Stillinger-Weber (force field) predicts that 21R-ZnS (initially R3m, polymorph 1) has a volume of 19.8 Å³ per atom. When ZnS (16-layer polytype, P63mc) is measured, the volume is 19.78 Å³/atom (diffraction). PBEsol gives ordered Ga0.75Al0.25Bi in R3m (lattice fixed to that of Ga3AlSb4) a mean distance to the nearest neighbour of 2.650 Å and a mean distance from the Bi site to its 4 nearest neighbours of 2.651 Å.